Computed values

1. NO7SbTe [P1, triclinic]: r²SCAN+D4 net magnetization 0.00 μB per atom
2. CuIn2LiS4 [I-4, tetragonal]: r²SCAN, at 300 K with vibrations mean atomic volume at T = 300 K (r²SCAN, lattice vibrations included) 22.18 A^3/atom
3. B2LiNbO6 [R-3, rhombohedral], temperature: 300, grain: 20: Boltzmann equation in r²SCAN r2SCAN Boltzmann-equation mean phonon linewidth relative to frequency at 300 K 14.9 %
4. AgMgPd2 [P4/mmm, tetragonal]: r²SCAN, harmonic min. optical phonon freq. at Γ (DFT-r2SCAN, neg. if imag.) 116 cm⁻¹, highest Γ-point phonon frequency without LO-TO splitting (r2SCAN) 275 cm⁻¹, r2SCAN minimum phonon frequency ω_min over cell-doubling modes (< 0 if imaginary) 16 cm⁻¹, r2SCAN imaginary soft-mode frequency (most negative value, 0 if none) 0 cm⁻¹, maximum phonon frequency (r2SCAN) 321 cm⁻¹, mean vibrational frequency from the r²SCAN functional 153 cm⁻¹
5. MgCu2-type SrAl2 [Fd-3m]: r2SCAN meta-GGA net magnetization 0.00 μB per atom
6. CaAgAs [P-62m]: r2SCAN meta-GGA average volume per atom 21.4 A^3/atom [experimental value: volume 21.32 Å³/atom (diffraction)]
7. GeOsS [Pmn21, orthorhombic]: r²SCAN, of the electrons alone, at long wavelengths index of refraction 4.140, birefringence 0.466
8. Li2Pt2Sn [P3m1]: r²SCAN, from the optical spectrum plasma frequency of the conduction electrons 4.85 eV
9. 3R-CuO2Sc: r2SCAN meta-GGA hole effective mass in the heaviest direction 5.87 m₀, separation ΔE between the top valence band and the next lower band at the hole band edge 0.65 eV, smallest splitting between the lowest and next conduction bands near the conduction band minimum 1.40 eV, minimum energy spacing between the highest and second-highest valence bands near the band edge 0.55 eV, average effective mass of the heavier carrier 2.23 m₀, ⟨m*⟩(heavier carrier)/⟨m*⟩(lighter carrier) 2.98
10. As8Cu3Nd4 [P-42m, tetragonal]: r2SCAN meta-GGA (remark: 4f moments left out) net magnetization 0.00 μB per atom
11. F2Si3Y3 [Cmcm, orthorhombic]: r²SCAN+rVV10 theoretical density 4.55 g cm⁻³, ΔE vs. competing phases 87 meV/atom, cohesive energy (E_coh) 5.64 eV atom⁻¹, DOS at the Fermi level 0.34 per eV per atom
12. TaWO5(ClO2) [P-1]: r²SCAN+rVV10 calculated minimum vertical gap between the valence and conduction bands 2.28 eV
13. InNb3O10Pb2 [Pmc21, orthorhombic]: r2SCAN meta-GGA net magnetization 0.00 μB per atom
14. wolframite-type MgO4W [P2/c, monoclinic]: r²SCAN+rVV10 enthalpy of formation -2.70 eV atom⁻¹ [experimental value: formation enthalpy -366.3 kcal/mol, or -2.647 eV/atom (298 K)]
15. Cs2F6InNa double perovskite: HSE06 hybrid DFT electronic part of the relative permittivity (ε_el) 2.18, lowest Γ-point optical vibrational wavenumber 71 cm⁻¹, highest phonon frequency at Γ with the non-analytical term correction 477 cm⁻¹
16. AlCLu [Cmcm, orthorhombic]: r²SCAN+rVV10, harmonic min. optical phonon freq. at Γ (DFT-r2SCAN, neg. if imag.) 125 cm⁻¹, highest Γ-point phonon frequency without LO-TO splitting (r2SCAN) 633 cm⁻¹, r2SCAN minimum phonon frequency ω_min over cell-doubling modes (< 0 if imaginary) 52 cm⁻¹, r2SCAN imaginary soft-mode frequency (most negative value, 0 if none) 0 cm⁻¹, maximum phonon frequency (r2SCAN) 680 cm⁻¹, mean vibrational frequency from the r²SCAN functional 320 cm⁻¹
17. Y2MgH2 [I4/mmm]: r2SCAN meta-GGA net magnetization 0.00 μB per atom
18. Al2Zn [P-3m1, trigonal]: linear response in PBEsol electron-phonon coupling constant λ 0.52
19. ClPb2Sb [R-3m, rhombohedral]: r²SCAN+rVV10 theoretical density 7.60 g cm⁻³, ΔE vs. competing phases 18 meV/atom, cohesive energy (E_coh) 3.14 eV atom⁻¹, DOS at the Fermi level 0.00 per eV per atom
20. LiMgIrAl [F-43m]: r2SCAN meta-GGA line resistivity at 8 nm linewidth and 300 K (square cross-section, r2SCAN) 19.7 μΩ·cm
21. BiBrTe [Pnma, orthorhombic]: r²SCAN+rVV10 minimum optical vibrational frequency 18 cm⁻¹, highest phonon frequency at Γ with the non-analytical term correction 156 cm⁻¹
22. BN9 [R3, rhombohedral]: HSE06 hybrid DFT calculated minimum vertical gap between the valence and conduction bands 5.13 eV
23. Ge2S3 [Cmcm, orthorhombic]: r²SCAN+rVV10 calculated Kane parameter E_p for the transition across the lowest direct bandgap 1.37 eV
24. Nb2O6Sr [C2/m, monoclinic]: HSE06 hybrid DFT calculated minimum vertical gap between the valence and conduction bands 5.21 eV [experimental value: Nb2O6Sr (P21/c): band gap 4.18 eV (powder, UV-vis diffuse reflectance absorption edge)]